vdW-DF-cx run on ZrSiC2 in P63mc finished: mean atomic volume = 13 Å³ per atom
Tersoff (force field) run on cubic SiGe7 in No. 215, (001) plane strained biaxially by -1% finished: mean atomic volume = 22 Å³ per atom
SevenNet-0 (machine-learned potential) run on Pb2ZrHfO6 in R3m finished: mean atomic volume = 15 Å³ per atom
MACE-MPA-0 (machine-learned potential) run on SnSi5C6 in P3m1, +3% uniaxial strain along [0001] finished: mean atomic volume = 12 Å³ per atom
PET-MAD-S 1.6 (machine-learned potential) run on hexagonal BiSbSe4 in No. 187 finished: mean atomic volume = 27 Å³ per atom
PET-MAD-S 1.6 (machine-learned potential) run on La5Sb3 in P63/mcm finished: mean atomic volume = 33 Å³ per atom
DFT (LDA) run on fluorite-type CuAl2 in No. 225 finished: mean atomic volume = 15 Å³ per atom [expt.: CuAl2 (I4/mcm): volume 14.96 Å³/atom (diffraction)]
DFT-PBE run on rhombohedral WV8Ta3 in No. 160, (0001) plane strained biaxially by +2.4% finished: mean atomic volume = 15 Å³ per atom
rev-vdW-DF2 run on trigonal Hf3TiSe2Te6 in No. 156 finished: mean atomic volume = 28 Å³ per atom
DFT-PBE run on hexagonal Sn2Fe3Cr3 in No. 187, uniaxial [0001] strain of +1% finished: mean atomic volume = 14 Å³ per atom
PBE+U run on tetragonal SnAu2Gd2 in No. 127 finished: mean atomic volume = 25 Å³ per atom
rev-vdW-DF2 run on hexagonal ScB5N6 in No. 189 finished: mean atomic volume = 9 Å³ per atom